Calculated properties

Formula & Space group & Case & Method & Remark & Result & experiment \\
\hline
HgPb4SSe4 & I4/m & - & HLE17 & - & calculated electronic band gap 0.7 eV & - \\
trigonal TaMo$_3$S$_7$Te & P3m1 & - & rev-vdW-DF2 & - & DOS near E$_F$ (about ±0.4 eV) 0.259 states/eV per atom & - \\
tetragonal HfCu$_2$Zn & P4/mmm & - & r2SCAN & - & lowest Γ-point phonon frequency excluding acoustic modes (imaginary reported as negative) 116.3 cm^-1 & - \\
orthorhombic Mo$_2$IrCo$_2$Pt$_3$ & Pmm2 & - & r2SCAN & - & bulk elastic modulus 267 GPa & - \\
cubic HfPdFeGa & F$\bar{4}$3m & - & HSE06 & not the ground state & lowest Γ-point phonon frequency excluding acoustic modes (imaginary reported as negative) 148.0 cm^-1 & - \\
orthorhombic B$_2$NP & Pmn2$_1$ & - & SOGGA11 & without LO-TO splitting & highest-frequency Γ mode without LO–TO splitting 1003 cm^-1 & - \\
MgZrZn & P4/nmm & - & r2SCAN & - & DOS near E$_F$ (about ±0.2 eV) 0.523 states/eV per atom; Young's modulus E in the Hill approximation 112.6 GPa; C11 132.6 GPa; C12 31.40 GPa; C13 52.16 GPa; C33 96.53 GPa & - \\
trigonal InAl$_5$As$_4$P$_2$ & P3m1 & P = 6 GPa & r2SCAN & - & mean atomic volume 21 Å³/atom & - \\
monoclinic Mg$_2$Hf$_2$Pt$_4$SbAs$_3$ & C2 & under biaxial strain of -2.4% in the (001) plane, other dimensions fixed & SevenNet-l3i5 (machine-learned potential) & - & energy relative to the unstrained structure 19.19 meV atom⁻¹; mean biaxial stress (tension positive) -6.756 GPa & - \\
MoCrCaO6 & No. 8 & - & HSE06 & - & net magnetic moment μ 0.2 μB/atom & - \\
triclinic C$_7$H$_9$NO$_2$S & P1 & - & r²SCAN+D3(BJ) & - & lattice constant a 5.005 Å; b-axis lattice constant 8.169 Å; lattice parameter c 9.680 Å; D$_{calc}$ 1.508 g/cm3; average nearest-neighbor distance 1.160 Å; distance from nitrogen to the closest atom in its first coordination shell 1.017 Å & a = 5.156, b = 8.325, c = 9.858 Å (single crystal, 295 K, single-crystal X-ray diffraction, on the paper's own axes) \\
trigonal Sr$_6$AgPt & P$\bar{3}$ & - & r2SCAN & - & mean atomic volume 45 Å³/atom & - \\